Simulation summary

Compound, Symmetry, System, Theory, Remark, Atomic volume [Å³ per atom], experiment
Be4CoAl, F-43m, -, PET-OMat-S (machine-learned potential), -, 8.9, -
chalcopyrite MgSiP2, I-42d, -, r2SCAN meta-GGA, -, 20.8, volume = 20.65 Å³/atom (diffraction)
Fe2Pt3Ni, P4/mmm, -, PET-OMat-S (machine-learned potential), -, 13.8, -
KAuCl4, C2/c, -, r2SCAN meta-GGA, -, 27.8, KAuCl4 (P21/c): volume = 27.61 Å³/atom (diffraction)
TaPd2Ni, I4/mmm, -, SevenNet-0 (machine-learned potential), -, 14.6, -
full-Heusler Fe2TiSi, -, -, DFT (PBEsol), -, 11.1, -
BeMgCdSSe2, Pmm2, (1+1) SL, DFT (PBEsol), -, 22.2, -
Ca2Cu3Ga, R-3m, -, r2SCAN meta-GGA, -, 17.7, -
BaAu2Ga2, P4/nmm, -, MACE-MPA-0 (machine-learned potential), -, 23.7, -
Y3TiO, Pm-3m, -, DFT (PBEsol), -, 20.9, -
Fe4Co2MnNi, Pmmm, (1+1) SL, SevenNet-l3i5 (machine-learned potential), doubtful: it relaxed to a cell whose proportions differ from the given one's by over 8%, 10.9, -
BaMgBiH, P4/nmm, -, r2SCAN meta-GGA, -, 26.6, -
CaPbTl2Se2Br2, R3m, 1 + 1 superlattice, rev-vdW-DF2, -, 32.0, -
Nb2IrPtSi2, P21/c, 2 + 2 superlattice, HSE12, -, 14.7, -
Ag2CuNi, Cmm2, (2+2) SL, DFT (PBEsol), -, 13.7, -
PdPtB, P2/m, (2+2) SL, r2SCAN meta-GGA, -, 12.9, -